First-principles data

TiScB$_4$ (space group Immm) | DFT (PBE) | volume 9.3 Å³ per atom
AlLa$_3$ (space group Pm-3m) | DFT (PBEsol) | lattice constant a 4.882 Å [experiment: a = 5.053 Å (single crystal, 100 K, single-crystal X-ray diffraction)]
AlAg (space group R-3m), (0001) surface, 9.0-Å-thick slab | DFT (PBEsol) (remark: doubtful) | density of states within about 0.2 eV of the Fermi level 0.359 states/eV per atom
AlInPAs (space group Cm) | DFT (PBEsol) (remark: doubtful: it includes the strain energy of another functional's geometry) | energy of formation -0.35 eV per atom